[PBEsol] Li1 Mn1 O2 (P2/c): magnetic moment = 0.00 μB per atom
[LDA] Co2 In1 Ti1 (Fm-3m): magnetic moment = 0.23 μB per atom
[PBEsol] FeAsSiO (P4mm) (remark: not the ground state): magnetic moment = 0.00 μB per atom
[optB88-vdW] CoNi3Al2 (P2/m): magnetic moment = 0.25 μB per atom
[r2SCAN] Al1 Mn1 (Pm-3m): magnetic moment = 1.60 μB per atom
[PBEsol] MoCoPt2 (Cmcm): magnetic moment = 0.18 μB per atom
[AM05] ScReNi4 (F-43m): magnetic moment = 0.44 μB per atom
[PBEsol] Co1 Cu2 Pd2 (P3m1), pressure: 16 GPa: magnetic moment = 0.48 μB per atom
[r2SCAN+rVV10] Ca1 Fe1 O1 S1 (P21), +2.4% biaxial strain in (100), no Poisson relaxation: magnetic moment = 0.00 μB per atom
[mBEEF] Cu2 Ni1 Rh1 (Fm-3m), fixed RhNiZn2 cell: magnetic moment = 0.34 μB per atom
[HSE06] Ag1 Eu1 Sn3 (I4mm): magnetic moment = 1.41 μB per atom
[TASK] Pt2 S3 Se3 V1 (P3m1): magnetic moment = 0.12 μB per atom
[r2SCAN+rVV10] Cu1 Ni1 O2 (C2/m), +1% (001) biaxial strain (remark: doubtful): magnetic moment = 0.25 μB per atom
[HSE06] GdGaO3 (R-3c): magnetic moment = 1.40 μB per atom
[AM05+SOC] Fe1 Pb2 (P42/mnm) (remark: not the ground state): magnetic moment = 0.52 μB per atom
[TASK] In9 Mo2 Nb1 (Fmmm): magnetic moment = 0.17 μB per atom
[r2SCAN] Cr1 Ni1 P1 (P-62m): magnetic moment = 1.01 μB per atom; vs measured: Cr1 Ni1 P1 (Pnma): net moment = 0.272 μB/atom (with 9.7% by weight of a second Cr1 Ni1 P1 phase, at 4.2 K, from an Arrott plot of magnetisation, on a polycrystal)
[PBEsol] corundum V2O3 (R-3c), -2% (10-10) biaxial strain: magnetic moment = 0.43 μB per atom
[rVV10] Mn2Co4In3Ga3 (I4/mmm): magnetic moment = 0.42 μB per atom
[LDA] Ge1 Mn2 (P63/mmc), +0.5% (0001) biaxial strain: magnetic moment = 1.72 μB per atom
[r2SCAN+rVV10] Cd2 Mn2 Se1 Te3 (P3m1), fixed Cd2Zn2SeTe3 cell: magnetic moment = 1.25 μB per atom
[r2SCAN] Fr2 I5 Mo1 O1 (I4mm) (remark: not the ground state): magnetic moment = 0.11 μB per atom
[r2SCAN] Mn1 O3 Si1 (R-3), fixed MnGeO3 cell: magnetic moment = 0.00 μB per atom
[HSE06] ScRhNi2 (P4/mmm), on the lattice of ScRhPt2: magnetic moment = 0.36 μB per atom
[HSE06] Mg1 Ni1 O2 (Pmmm), under uniaxial strain of -4.5% in the [001] direction, other dimensions fixed: magnetic moment = 0.00 μB per atom
[LMBJ] Ni2SnO4 (Fd-3m) (remark: not the ground state): magnetic moment = 0.57 μB per atom
[LDA] Ag1 Fe2 Pd3 (P4/mmm): magnetic moment = 1.11 μB per atom
[AM05] Ba1 H1 O2 V1 (P4/mmm): magnetic moment = 0.36 μB per atom
[r2SCAN+D3(BJ)+SOC] O2 V1 (P63/mmc): magnetic moment = 0.28 μB per atom
[HSE06] Sc3VN4 (Cmmm): magnetic moment = 0.25 μB per atom
[LDA] BaMn2Sn2 (I4/mmm): magnetic moment = 0.00 μB per atom
[vdW-DF2] Co6 Hf1 Sc4 Zr1 (I4/mmm): magnetic moment = 0.22 μB per atom